Computed values

PBEsol run on CdZr2Mo [P4/mmm] finished: volume per atom = 19.5 Å³/atom
PET-MAD-S 1.6 (machine-learned potential) run on Al6N3As2Sb [Cm] finished: volume per atom = 16.4 Å³/atom
PET-OMat-S (machine-learned potential) run on Cs2AuBi [Cmcm], +1.5% biaxial strain in the (001) plane finished: volume per atom = 47.2 Å³/atom
PBEsol run on orthorhombic PbF2 finished: volume per atom = 15.8 Å³/atom [expt.: volume = 16.01 Å³/atom (diffraction)]
r²SCAN run on Pd5CoCu4Bi2 [Cm] finished: volume per atom = 15.4 Å³/atom
rVV10 run on Zr5Se6Te4 [P-3m1], (0001) in-plane biaxial strain of +0.5% finished: volume per atom = 28.3 Å³/atom
LDA run on Pb3WO6 [Fm-3m] finished: volume per atom = 15.3 Å³/atom
MS-B86bl run on GeBi2Se2Te2 [R-3m] finished: volume per atom = 27.9 Å³/atom
PBEsol run on TiSnSe [P4/nmm] finished: volume per atom = 19.7 Å³/atom
HSE06 run on NbMn2Ga [Fm-3m], spins alternating (001) planes (remark: doubtful) finished: volume per atom = 15.9 Å³/atom
HSE06 run on Rb3TaSeTe3 [Cmc2_1], Cm ordered phase, 40% dissimilar pairs finished: volume per atom = 42.8 Å³/atom
r2SCAN+D3(BJ) run on C12H12Br2Cl2AuN2 [P-1], -1.2% uniaxial strain parallel to [100] finished: volume per atom = 12.3 Å³/atom
PET-OMAD-S (machine-learned potential) run on Sn6Ge7Pb3 [Pm] finished: volume per atom = 30.4 Å³/atom
PBEsol run on In3AlNAs3 [P3m1] finished: volume per atom = 23.4 Å³/atom
MACE-MPA-0+D3(BJ) (machine-learned potential) run on NS2 [P4_2nm], under 8 GPa finished: volume per atom = 15.4 Å³/atom
HSE06 run on KSrBi [P4/nmm] finished: volume per atom = 46.3 Å³/atom
r²SCAN run on SrIr2In9 [P6/mmm], (11-20) in-plane biaxial strain of +2.4% finished: volume per atom = 25.2 Å³/atom
OFR2 run on Ba2Ag2Te2Se [C2/m] finished: volume per atom = 32.6 Å³/atom
WC run on Ti2V2C3 [R3m], at 3 GPa finished: volume per atom = 10.3 Å³/atom
SCAN run on PbCdZn2Se4 [P3m1] finished: volume per atom = 27.5 Å³/atom
PET-OMat-S+D3(BJ) (machine-learned potential) run on Cd5Pb2S6Se [R3m] finished: volume per atom = 28.1 Å³/atom
MACE-MPA-0 (machine-learned potential) run on InAl4As4Sb [R3m], (0001) in-plane biaxial strain of +1% finished: volume per atom = 26.0 Å³/atom
LDA run on tetragonal MoB, under 6 GPa finished: volume per atom = 9.8 Å³/atom [expt.: MoB (I41/amd) at ambient pressure: volume = 10.23 Å³/atom (diffraction)]
r²SCAN run on HfTiGe2O8 [Imm2], (001) in-plane biaxial strain of -0.75% finished: volume per atom = 10.3 Å³/atom
PET-OMat-S (machine-learned potential) run on Nb3Cr5 [Im-3m] finished: volume per atom = 14.2 Å³/atom
PET-OMat-S (machine-learned potential) run on Ti3Co2PdSi3 [Cm] finished: volume per atom = 14.9 Å³/atom
r²SCAN run on SrAuIn [Pnma], (001) in-plane biaxial strain of +2.25% finished: volume per atom = 26.7 Å³/atom
PBEsol run on KVO2 [C2/m] finished: volume per atom = 11.8 Å³/atom
PET-OMAD-S (machine-learned potential) run on CaGa2Se2Te2 [Cccm] finished: volume per atom = 27.4 Å³/atom
PBEsol run on IrPtNi2Si5 [Imm2] finished: volume per atom = 14.0 Å³/atom
r²SCAN run on Y3ZrIr2Rh2 [P4mm] finished: volume per atom = 19.5 Å³/atom
PBEsol run on Sc4TaP5 [Immm] finished: volume per atom = 17.4 Å³/atom